First-principles data

hybrid DFT (HSE06) run on CdZn4Se4S (Imm2) finished: mean atomic volume = 23.6 Å³/atom
r²SCANh run on HoTiTaO6 (P2_1/c) finished: mean atomic volume = 11.6 Å³/atom
DFT (r2SCAN) run on stillwellite-type barium borophosphate finished: mean atomic volume = 12.8 Å³/atom [experimental value: volume 12.75 Å³/atom (diffraction)]
DFT (r2SCAN) run on Na6OTe2 (P-3m1) finished: mean atomic volume = 23.2 Å³/atom
DFT (r2SCAN) run on Zr2AlN MAX phase finished: mean atomic volume = 16.4 Å³/atom
r²SCAN+rVV10 run on Re2SeS3 (P-1) finished: mean atomic volume = 19.1 Å³/atom
DFT (r2SCAN) run on rock salt ZrSe (Fm-3m) finished: mean atomic volume = 20.5 Å³/atom
DFT (r2SCAN) run on ZrNb2Al4 (I4/mmm) finished: mean atomic volume = 17.5 Å³/atom
DFT (r2SCAN) run on calcium hafnate (CaHfO3) (Cmcm) finished: mean atomic volume = 12.4 Å³/atom
DFT (r2SCAN) run on Zr3Tc2Zn (P-3m1) finished: mean atomic volume = 17.9 Å³/atom
DFT (r2SCAN) run on TaZn2 (P63/mmc) finished: mean atomic volume = 14.6 Å³/atom
r²SCAN+rVV10 run on arsenic telluride (As2Te3) (Pnma) finished: mean atomic volume = 32.4 Å³/atom [experimental value: As2Te3 (C2/m): volume 28.25 Å³/atom (diffraction)]
DFT (r2SCAN) run on LaY2OsSi2 (Pnma) finished: mean atomic volume = 23.8 Å³/atom
DFT (r2SCAN) run on Fe4Al (I4/m) finished: mean atomic volume = 12.2 Å³/atom
r²SCAN+rVV10 run on Cs2TiGe3O9 (P6_3/m) finished: mean atomic volume = 15.4 Å³/atom [experimental value: volume 15.46 Å³/atom (diffraction)]
DFT (r2SCAN) run on Sr2Ga2O5 (Pbca) finished: mean atomic volume = 14.3 Å³/atom
r²SCAN+rVV10 run on SrGa2Se2S2 (Fddd) finished: mean atomic volume = 24.8 Å³/atom
HSEsol run on CdAlSbTe (Cc) finished: mean atomic volume = 31.1 Å³/atom
HSE06+D3 run on indium monosulfide (InS) (P6_3/mmc) finished: mean atomic volume = 25.4 Å³/atom [experimental value: InS (Pnnm): volume 23.29 Å³/atom (diffraction)]
DFT (r2SCAN) run on Ni3Pd4 (R-3m) finished: mean atomic volume = 13.4 Å³/atom
DFT (r2SCAN) run on Ti2MoIr (Fm-3m) finished: mean atomic volume = 15.0 Å³/atom
DFT (r2SCAN) run on Ti4V3 (R-3m) finished: mean atomic volume = 16.2 Å³/atom
DFT (r2SCAN) run on Mg2Tl (P-62m) finished: mean atomic volume = 22.9 Å³/atom
r²SCANh run on SrAl2SiO3N2 (P2_12_12_1) finished: mean atomic volume = 12.4 Å³/atom
DFT (r2SCAN) run on Y2CS (R-3m) finished: mean atomic volume = 19.1 Å³/atom
hybrid DFT (HSE06) run on ZnIn3AsSe4 (P1) finished: mean atomic volume = 28.3 Å³/atom
DFT (r2SCAN) run on trititanium aluminide (Ti3Al) (P6_3/mmc) finished: mean atomic volume = 16.6 Å³/atom [experimental value: volume 16.72 Å³/atom (300 K, diffraction)]
r²SCAN+rVV10 run on Y3Ru2Hg (P-3m1) finished: mean atomic volume = 21.0 Å³/atom
HSE06+D3 run on RbNaTe (P4/nmm) finished: mean atomic volume = 34.3 Å³/atom
r²SCAN+rVV10 run on Ba4Se3Br (I4/mmm) finished: mean atomic volume = 35.6 Å³/atom
DFT (r2SCAN) run on Sc3ZrO (P4/mmm) finished: mean atomic volume = 18.9 Å³/atom
DFT (r2SCAN) run on MnAu2GeS4 (I-4) finished: mean atomic volume = 21.6 Å³/atom